First-principles data

r²SCAN predicts that HfZrAu6 [C2/m] has a Fermi-level DOS projected onto Hf 5d orbitals (per eV per Hf atom) of 1.03, a Fermi-level DOS projected onto Zr 4d orbitals (per eV per Zr atom) of 1.22 and a Fermi-level DOS projected onto Au 5d orbitals (per eV per Au atom) of 0.091. r2SCAN+rVV10 gives Hg2C2S3I4 [P21/c] a heat of formation of 0.0 eV atom⁻¹. r²SCAN gives Th(AsO4)Cl [C2/m] a heat of formation of -2.5 eV atom⁻¹. r²SCAN predicts that Ti2Ta2C3 [C2/m] has a R(450 nm) of 46 %, a R(550 nm) of 50 %, a R(633 nm) of 51 % and a R(650 nm) of 51 %. r²SCAN gives K3Pm2SmO6 [C2/m] an electron DOS effective mass of 1.5 m₀, a conduction band effective density of states Nc at 300 K of 4.8e+19 cm^-3, a CB1–CB2 separation of 0.71 eV, a valence-band hole effective mass of 2.7 m₀, a mh* (DOS) of 5.1 m₀ and an effective density of states in the valence band at 300 K of 2.9e+20 cm^-3. r²SCAN predicts that AgAu5Zn6 [Cmmm] has a wavelength of the dip in R(λ) of 410 nm and a R at the reflectance dip of 64 %. r²SCAN gives AgTi4(PO4)6 [P-1] an energy above hull (E_hull) of 12 meV per atom, an E_coh per atom of 5.76 eV atom⁻¹ and a density of 3.21 g/cm^3. r²SCAN gives CsTlCdF6 [Imma] a heat of formation of -2.4 eV atom⁻¹. r²SCAN predicts that Sc6Cu5Al [Cmmm] has an elastic shear modulus of 42.4 GPa, a tensile modulus of 110 GPa, a transverse contraction ratio of 0.30, a density of 4.88 g/cm^3, a bulk modulus (K) of 92.2 GPa and a Ranganathan–Ostoja-Starzewski anisotropy index of 0.46. r²SCAN predicts that CsPbAsO4 [P21/m] has an electron band mass of 0.87 m₀. r2SCAN+U+rVV10 gives K3Mo2Br9 [P63/m] a volume per atom of 31 Å^3/atom. In experiments on it, the volume is 30.41 Å³/atom (diffraction). r²SCAN predicts that Ta2FeCo9 [P4/mmm] has an average QTAIM charge of Ta of 1.25 e, an average QTAIM charge of Fe of 0.31 e and an average QTAIM charge of Co of -0.31 e. r²SCAN gives Ta5Mn4Ni [P4/mmm] a DOS at EF with SOC of 0.46 per eV per atom and a cohesion energy calculated with SO coupling of 5.62 eV atom⁻¹. r2SCAN+rVV10 gives KSrBeCl5 [C2/c] an effective mass of electrons along the crystallographic b axis of 0.47 m₀, a conduction-band effective mass along the bc-plane normal of 0.48 m₀ and a me* along c of 0.51 m₀. r²SCAN gives Pt6CuSn [P4/mmm] an elastic shear modulus of 59.4 GPa, a tensile modulus of 164 GPa, a transverse contraction ratio of 0.38, a density of 18.3 g/cm^3, a bulk modulus (K) of 232 GPa and a Ranganathan–Ostoja-Starzewski anisotropy index of 0.46. r2SCAN + spin-orbit coupling predicts that Cs2Li2B2P4O15 [P-1] has a VB spin splitting of 0.00 meV, a linear spin-splitting coefficient for holes of 0.00 eV Å, a spin splitting ΔCB of 0.00 meV and a spin-splitting parameter α of the conduction band of 0.00 eV Å. r²SCAN gives HfRhGa5 [P4/mmm] a Fermi-level DOS projected onto Hf 5d orbitals (per eV per Hf atom) of 0.53, a Fermi-level DOS projected onto Rh 4d orbitals (per eV per Rh atom) of 0.30, a Fermi-level DOS projected onto Ga 4s orbitals (per eV per Ga atom) of 0.063 and a Fermi-level DOS projected onto Ga 4p orbitals (per eV per Ga atom) of 0.18. r²SCAN gives HfZrCO [R3m] a plasma energy of 5.72 eV, an RMS Fermi velocity of 7.91 ×10⁵ m/s, a product of electrical resistivity ρ and carrier mean free path λ of 12.9 ×10⁻¹⁶ Ω m², a minimum plasma frequency of 3.38 eV, a maximum Drude plasma frequency of 6.59 eV and a resistivity × MFP along the best axis of 9.95 ×10⁻¹⁶ Ω m². r²SCAN predicts that Na3LaTi2Nb2O12 [C2] has an energy above hull (E_hull) of 16 meV per atom, an E_coh per atom of 6.20 eV atom⁻¹ and a density of 4.76 g/cm^3. r²SCAN predicts that Sr2Au4Ge3Sb [P-4m2] has a size of the Sb NMR quadrupolar coupling CQ of 139 MHz and a highest zero-field quadrupole resonance frequency of the Sb nuclei of 41.6 MHz. r²SCAN predicts that CuGaSn [R-3m] has a plasma energy of 7.76 eV, an RMS Fermi velocity of 11.5 ×10⁵ m/s, a product of electrical resistivity ρ and carrier mean free path λ of 9.90 ×10⁻¹⁶ Ω m², a minimum plasma frequency of 7.63 eV, a maximum Drude plasma frequency of 8.00 eV and a resistivity × MFP along the best axis of 9.49 ×10⁻¹⁶ Ω m². r2SCAN+rVV10 predicts that Tl3BiBr6 [P21/c] has a heat of formation of -0.9 eV atom⁻¹. r²SCAN gives Ca2IrCu [P4/mmm] a Re εr at 633 nm wavelength of -13 and an imaginary part of the relative permittivity at 633 nm of 12. HSE predicts that Tl3DyBi2Se6 [C2/m] (remark: 4f levels left out) has a theoretical direct gap Eg^dir of 1.62 eV.